Computed values

- bcc elemental chromium: DFT (PBEsol) volume per atom 11.1 A^3/atom; vs measured: volume 11.99 Å³/atom (diffraction)
- trigonal Ba₃ZrSn₂O₉ in #164: MACE-MPA-0 (machine-learned potential) wavenumber of the lowest-lying optical phonon at the Brillouin zone centre (negative if imaginary) 89.71 1/cm
- monoclinic Ga₂Al₄As₃Sb₃ in #8, -0.75% biaxial strain in the (100) plane: DFT (PBEsol) (remark: doubtful) direction-averaged hole mass m_h (harmonic mean) 0.135 m_e
- cubic IrSi₂ in #225, +1.2% uniaxial strain along [001]: optB88-vdW DOS within ~0.2 eV of E_F 0.372 states/eV per atom, mean magnitude of the group velocity on the Fermi surface 7.363 10⁵ m/s, E(ε) − E(0) 0.158 meV per atom, uniaxial normal stress (compression negative) 0.323 GPa
- C15 ZrV2 in Fd-3m, +2.4% biaxial strain in the (001) plane: DFT (PBEsol) (remark: without LO-TO splitting) maximum zone-center phonon frequency (no LO-TO splitting) 249 1/cm
- HfTa2C3 in Cmmm: DFT (PBEsol) DOS within ~0.4 eV of E_F 0.279 states/eV per atom, ΔE vs. I4/mmm order -4.548 meV per atom
- cubic SrPbTi₂O₆ in #225, +1% biaxial strain in the (001) plane: MACE-MPA-0 (machine-learned potential) volume per atom 12.6 A^3/atom
- NaSrHfBiO6 in F-43m: DFT (r2SCAN) calculated bandgap energy 2.27 eV
- BAl6PAs6 in Imm2: DFT (PBE) E_form -0.35 eV per atom
- orthorhombic WMo₂VS₈ in #44, -3.6% biaxial strain in the (010) plane: r2SCAN+D3(BJ) volume per atom 16.6 A^3/atom
- InGaSeTe, isolated sheet: DFT (PBEsol) (remark: doubtful) E_vac − E_CBM 4.68 eV
- monoclinic GePb₃C₃Sn in #6, +2% biaxial strain in the (100) plane: DFT (PBEsol) volume per atom 21.3 A^3/atom
- monoclinic TaHfW₂N₄ in #8: rSCAN (remark: doubtful: it includes the strain energy of another functional's geometry) E_form -1.00 eV per atom
- trigonal Zn₂SSe in #156, +3% biaxial strain in the (0001) plane, other dimensions held: HSE06@PBE calculated bandgap energy 2.20 eV
- rhombohedral AgNiAl₃ in #160: EAM (force field) (remark: without LO-TO splitting) maximum zone-center phonon frequency (no LO-TO splitting) 290 1/cm
- cubic strontium titanium trioxide in #221, +2.4% uniaxial strain along [111]: GW (G0W0 from PBEsol) calculated bandgap energy 3.27 eV; vs measured: unstrained SrTiO3 (cubic perovskite, Pm-3m): band gap 3.1 eV
- diantimony tritelluride, isolated sheet, -1.5% biaxial strain in its plane: DFT (PBE) E_vac − E_CBM 4.19 eV
- tetragonal Fe₆PtPd₅ in #123: DFT (r2SCAN) magnetic moment 1.74 μB per atom
- tetragonal InGa₂P₃ in #119: DFT (PBEsol) mass density 4.412 g/cc, ⟨d_NN⟩ 2.395 Å, unit cell dimension a 3.941 Å, lattice constant c 16.82 Å, P-site bond length averaged over the 4 nearest neighbours 2.420 Å
- orthorhombic WVSiN in #25: SevenNet-0 (machine-learned potential) arithmetic mean of the Voigt and Reuss shear moduli 48.33 GPa, modulus of elasticity (Hill average) 137.0 GPa, Voigt-Reuss-Hill Poisson ratio ν_VRH 0.417, longitudinal wave velocity of the polycrystalline aggregate 6.083 km/s, speed of sound (shear waves, polycrystal) 2.296 km/s, Debye characteristic temperature from elastic data 333.9 K
- hexagonal InC in #194: vdW-DF2 (remark: doubtful: it relaxed to a cell whose proportions differ from the given one's by over 8%) volume per atom 19.2 A^3/atom
- trigonal Mg₃HgS₄ in #156, on the lattice of Cd3HgS4: DFT (PBEsol) direction-averaged hole mass m_h (harmonic mean) 0.417 m_e
- hexagonal MoPt in #187, -2% biaxial strain in the (0001) plane: DFT (PBEsol) (remark: without LO-TO splitting) maximum zone-center phonon frequency (no LO-TO splitting) 214 1/cm
- tetragonal lead zirconate titanate 50/50 in #99, +1.6% biaxial strain in the (001) plane: DFT (PBEsol) unit cell dimension a 4.054 Å, lattice constant c 8.245 Å, mass density 7.959 g/cc, ⟨d_NN⟩ 2.077 Å, shortest Pb–X distance (X in the first shell) 2.507 Å, longest Pb bond length in the first coordination shell 2.553 Å
- rhombohedral CdZn₄S₅ in #160: DFT (PBEsol) volume per atom 20.3 A^3/atom
- Ge3S5Se in P3m1: optB88-vdW (remark: doubtful: it includes the strain energy of another functional's geometry) E_form -0.27 eV per atom
- CoRhAl2 in P4/mmm: PET-OMat-S (machine-learned potential) (remark: without LO-TO splitting) maximum zone-center phonon frequency (no LO-TO splitting) 403 1/cm
- Sc2AlN3 in Immm: DFT (PBE) (remark: doubtful) electron effective mass 0.31 m_e
- LaRu3Pb2 in P6/mmm, at 1.5 GPa: DFT (PBE) magnetic moment 0.12 μB per atom
- hexagonal MoVS₄ in #187, +1.5% biaxial strain in the (0001) plane, other dimensions held: DFT (PBEsol) calculated bandgap energy 0.00 eV
- orthorhombic Hf₂CAl in #44: DFT (r2SCAN) calculated bandgap energy 0.00 eV
- tetragonal scandium(III) phosphate in #82: DFT (r2SCAN) E_form -3.02 eV per atom